First-principles data

C$_{10}$H$_{6}$O$_{6}$ (C2/c, no. 15), at a pressure of 3 GPa / HSE06+D3(BJ) / calculated band gap 3.2 eV
Ag$_{2}$CuSn$_{2}$ (I4/mmm, no. 139) / LAK / density of states within about 0.2 eV of the Fermi level 0.330 states/eV per atom
Zr$_{2}$TaNbGe$_{2}$ (Immm, no. 71), (001)-plane biaxial strain: -2.4% / r²SCAN / energy relative to the unstrained cell 23.97 meV/atom / mean in-plane stress, positive in tension -8.903 GPa
MgTiRh4Zn2 (P4/mmm) / GGA-PBEsol / density of states within about 0.2 eV of the Fermi level 0.378 states/eV per atom / shear modulus (Hill average) 82.10 GPa / Young's modulus (Hill average) 214.6 GPa / elastic constant C11 311.9 GPa / elastic constant C12 106.1 GPa / elastic constant C13 144.3 GPa
C$_{6}$H$_{8}$As$_{2}$ (P2$_{1}$/c, no. 14), at a pressure of 2 GPa / HISS+SOC / mean electron effective mass 0.46 electron masses
Na$_{4}$IrS$_{4}$ (C2/m, no. 12) / r²SCAN (remark: not the ground state) / volume 22 Å³ per atom
MnFe$_{3}$Pt$_{12}$ (Im-3m, no. 229) / GGA-PBEsol (remark: not the ground state) / elastic constant C44 125.2 GPa / largest spin moment on one atom 3.816 μB / Poisson's ratio (Hill average) 0.325 / longitudinal speed of sound in a polycrystal 4.589 km/s / transverse speed of sound in a polycrystal 2.339 km/s / elastic Debye temperature 320.6 K
C$_{8}$H$_{10}$N$_{14}$O$_{4}$ (P-1, no. 2), (001)-plane biaxial strain: +1% / HSE06+D3 / volume 10 Å³ per atom [expt.: unstrained C8H10N14O4 (P-1): volume = 9.96 Å³/atom (150 K, diffraction)]
PbHg2ZnTe4 (P-4m2) / r2SCAN+rVV10+SOC (remark: doubtful: the gap is so narrow that the bands may be inverted) / hole mass (harmonic mean over directions) 0.661 m_e
SrB2PbS6 (R-3) / MACE-MPA-0 (machine-learned potential) / lowest optical phonon at the zone centre (negative if imaginary) -30.11 cm⁻¹
Co$_{6}$NiTi$_{2}$Si$_{2}$ (P3m1, no. 156) / SevenNet-l3i5 (machine-learned potential) / elastic constant C44 43.30 GPa / Poisson's ratio (Hill average) 0.374 / longitudinal speed of sound in a polycrystal 5.727 km/s / transverse speed of sound in a polycrystal 2.571 km/s / elastic Debye temperature 376.8 K
beta-USi2 (P6/mmm), +1% biaxial strain in the (10-10) plane / GGA-PBEsol / lattice constant c 3.793 Å / density 9.302 g/cm³ / mean distance to the nearest neighbour 2.521 Å / shortest distance from U to its first shell of neighbours 2.964 Å / longest distance from U to its first shell of neighbours 3.000 Å / strain normal to the (10-10) plane -1.008 % [expt.: unstrained USi2 (β, hexagonal, P6/mmm): a = 4.028, c = 3.852 Å (X-ray diffraction), density = 9.25 g/cm³ (X-ray)]
BAl$_{3}$P$_{3}$As (P3m1, no. 156) / PBEsol+D3 / hole mass (harmonic mean over directions) 0.339 m_e
Ta$_{7}$Ni (Im-3m, no. 229), (110)-plane biaxial strain: +2.25% / GGA-PBEsol / density of states within about 0.2 eV of the Fermi level 1.010 states/eV per atom / energy relative to the unstrained cell 13.10 meV/atom / mean in-plane stress, positive in tension 5.366 GPa
Ta$_{6}$W (C2/m, no. 12), +4.5% biaxial strain parallel to (010), zero out-of-plane strain / SevenNet-l3i5 (machine-learned potential) / energy relative to the unstrained cell 88.48 meV/atom / mean in-plane stress, positive in tension 15.80 GPa
In4CuO7 (C2/m) / r²SCAN / density of states within about 0.4 eV of the Fermi level 0.080 states/eV per atom
CdAg$_{3}$ (Pm-3m, no. 221) / GGA-PBEsol / elastic constant C44 49.28 GPa / Poisson's ratio (Hill average) 0.366 / longitudinal speed of sound in a polycrystal 3.784 km/s / transverse speed of sound in a polycrystal 1.738 km/s / elastic Debye temperature 225.2 K
SrAg2SeTe (P3m1) / GGA-PBEsol / volume 26 Å³ per atom
Ge$_{2}$Bi$_{2}$Te$_{5}$ (P1, no. 1), P1 atomic arrangement with 61% mixed pairs / GGA-PBEsol / energy relative to the Cm order -2.285 meV/atom
In$_{3}$GaAl$_{2}$Sb$_{6}$ (Cm, no. 8), Cm atomic arrangement with 50% mixed pairs / HSE / calculated band gap 0.7 eV
Pd$_{3}$Sb (Pm-3m, no. 221) / MS-PBEl / density of states within about 0.2 eV of the Fermi level 0.741 states/eV per atom / mean Fermi velocity 3.849 10⁵ m/s
SrNiIn (Pnma, no. 62), fixed SrPtIn cell / TM / density of states within about 0.4 eV of the Fermi level 0.704 states/eV per atom
ZrPt$_{2}$SSe$_{5}$ (P3m1, no. 156) / rev-vdW-DF2 / formation energy -0.8 eV per atom
Fe$_{4}$IrPdGe$_{2}$ (P-4m2, no. 115) / rev-vdW-DF2 (remark: doubtful: it includes the strain energy of another functional's geometry) / formation energy -0.1 eV per atom